crystal; space group; system; method; remark; result; experiment
langasite-type STGS; -; -; revPBE+D3; -; V/N 13.4 Å³ per atom; volume 13.15 Å³/atom (diffraction)
thenardite (sodium sulfate); Fddd, orthorhombic; -; r2SCAN0; -; calculated band gap E_g 8.37 eV; -
zinc-blende AlP; F-43m; -; DFT (PBEsol); -; ΔE_f -0.58 eV atom⁻¹; formation enthalpy -166.5 kJ/mol, or -0.8628 eV/atom (single crystal, 298 K)
beta-MnS; F-43m; -; vdW-DF3-opt2; -; transverse optical phonon frequency at the Γ point 299 cm-1; -
full-Heusler Ni2SnZr; -; -; r2SCAN+D4; -; "longitudinal sound speed c_l 5.18 km s⁻¹; transverse acoustic velocity 2.50 km s⁻¹; θ_D 334 K"; Debye temperature 318 K (calorimetric, low-temperature specific heat)
O6RbTe2Y; Pnma, orthorhombic; on the r2SCAN structure; PBE0; -; calculated band gap E_g 5.03 eV; -
cubic thorium dioxide; -; on the r2SCAN structure; DD-RSH-CAM with spin-orbit coupling; -; calculated band gap E_g 7.26 eV; band gap 5.75 eV
chalcopyrite zinc silicon phosphide; -; -; HSEsol; -; ΔE_f -0.39 eV atom⁻¹; formation enthalpy -123.9 kJ/mol
jeppeite (potassium hexatitanate); C2/m, monoclinic; -; DFT (PBE); -; "unit-cell parameter a 15.806 Å; lattice parameter b 3.811 Å; unit cell dimension c 9.228 Å; lattice angle β 100.22 degrees"; -
orthorhombic lithium borohydride; -; -; DFT (PBE); -; calculated min. direct gap 7.02 eV; -
hexagonal close-packed magnesium; -; -; r2SCAN+D3; the same as without the splitting, since it has no polar mode; highest zone-center phonon frequency with LO-TO splitting 275 cm-1; -
1T-zirconium disulfide; P-3m1, trigonal; -; DFT (PBE); -; electronic dielectric constant 7.55; electronic permittivity 9.23 (CdI2 type, in the basal plane, 298 K, infrared reflectance)
layered lithium cobalt oxide; R-3m, rhombohedral; -; PBE0; -; calculated band gap E_g 5.07 eV; -
BaCuFSe; P4/nmm, tetragonal; -; HSEsol; -; calculated band gap E_g 2.46 eV; band gap 3.0 eV (298 K, bulk sample, undoped)
rock salt lithium bromide; -; -; PBE+D3; without LO-TO splitting; top zone-centre optical mode 186 cm-1; LiBr (Fm-3m): highest zone-centre phonon 170 cm⁻¹ (film, far-infrared transmission)
orthorhombic silver sulfate; -; -; r2SCAN meta-GGA; -; energy of cohesion 3.85 eV atom⁻¹; -
B11Li6O22Rb5; C2, monoclinic; on the r2SCAN structure; QSGW with the vertex; -; calculated min. direct gap 9.43 eV; -
cubic perovskite barium titanate; -; -; r2SCANh; -; "elastic stiffness c33 326 GPa; elastic stiffness c44 139 GPa; elastic stiffness c66 139 GPa"; C44 108 GPa (cubic, single crystal, paraelectric phase)
spinel LiTi2O4; Fd-3m; -; vdW-DF2; -; unit-cell parameter a 8.556 Å; a = 8.391 Å (diffraction)
B2 LaMg; -; -; RPBE; -; unit-cell parameter a 4.016 Å; a = 3.965 Å (CsCl type, 298 K)
Na3Si17; Fd-3m; -; PBE0; -; unit-cell parameter a 14.679 Å; a = 14.712 Å (clathrate-II, 300 K, synchrotron powder XRD)
blue vitriol (CuSO4·5H2O); -; on the r2SCAN+rVV10 structure; HLE17; -; calculated band gap E_g 1.33 eV; -
rutile FeF2; P42/mnm; -; rev-vdW-DF2; in its own antiferromagnetic order; net magnetic moment μ 0.00 μB per atom; "FeF2 (amorphous): saturation moment per atom 1.3 μB (film, approximate; saturated at high field, below 21 K, magnetization)"
manganese germanium diphosphide chalcopyrite; -; -; HSE06 hybrid DFT; -; "unit-cell parameter a 5.646 Å; unit cell dimension c 10.606 Å"; -
MgNb2O6; Pbcn; -; BLYP; -; V/N 12.0 Å³ per atom; volume 11.31 Å³/atom (diffraction)
alpha-sodium tetraborate; P-1, triclinic; -; DFT (PBE); -; "unit-cell parameter a 6.623 Å; lattice parameter b 8.780 Å; unit cell dimension c 10.658 Å; unit-cell parameter α 93.31 degrees; lattice angle β 94.33 degrees; interaxial angle gamma 90.91 degrees"; -
half-Heusler TiNiSn; F-43m; -; AM05; -; "longitudinal sound speed c_l 5.68 km s⁻¹; transverse acoustic velocity 3.18 km s⁻¹; θ_D 412 K"; Debye temperature 417 K (calorimetric, low-temperature specific heat)
B21W5; P6_3/m, hexagonal; -; PBE0; "perhaps far from converged in the k-mesh; in the model cell's axes, which needn't be the real crystal's"; "elastic stiffness c11 668 GPa; elastic stiffness c12 110 GPa; elastic stiffness c13 149 GPa; elastic stiffness c33 590 GPa; elastic stiffness c44 275 GPa; elastic stiffness c66 279 GPa"; -
tungsten tetrachloride; C2/m, monoclinic; -; BLYP; -; m_spin(W) 0.00 Bohr magnetons; -
Ba2B10O17; P-1; on the r2SCAN structure; HSE06 with spin-orbit coupling; -; calculated min. direct gap 7.72 eV; -
chalcopyrite cadmium silicon arsenide; -; on the r2SCAN structure; r2SCANh; -; calculated band gap E_g 1.56 eV; band gap 1.52 eV (chalcopyrite, 300 K, direct, undoped)
tetragonal Br5CsPb2; I4/mcm, tetragonal; -; HSE06+D3; -; V/N 32.6 Å³ per atom; -